Computed values

| Compound | Space group | Method | Remark | Formation energy per atom [eV per atom] | lab value |
|---|---|---|---|---|---|
| NaRb2TlF6 | R-3 | SevenNet-0 (machine-learned potential) | - | -2.45 | - |
| Pt2AuCu | P4/mmm | DFT-r2SCAN | - | -0.03 | - |
| YMnPb | P6_3/mmc | r²SCAN+rVV10 | - | -0.36 | - |
| Hf2Zr4B3C | C2 | TM | - | -0.51 | - |
| YBr3 | R-3 | r²SCAN+D3(BJ) | - | -2.37 | formation enthalpy = -845.6 kJ/mol (298 K, solution calorimetry in 4 N HX) |
| LiSr2AsO | P4/mmm | SCAN | - | -1.86 | - |
| Nb3Mo5 | Cmmm | GAM | - | -0.10 | - |
| LaRu2GeP | I4mm | TPSS | - | -0.88 | - |
| ZrPtZn | P-62m | rSCAN | doubtful: it includes the strain energy of another functional's geometry | -0.90 | - |
| LaZnSi | P63/mmc | DFT-PBEsol | - | -0.66 | - |
| Nb2TaRh | P4/mmm | rev-vdW-DF2 | - | -0.22 | - |
| B-Nb2O5 | - | MACE-MPA-0 (machine-learned potential) | - | -2.72 | Nb2O5 (phase not stated): formation enthalpy = -455.2 kcal/mol (298 K, combustion calorimetry) |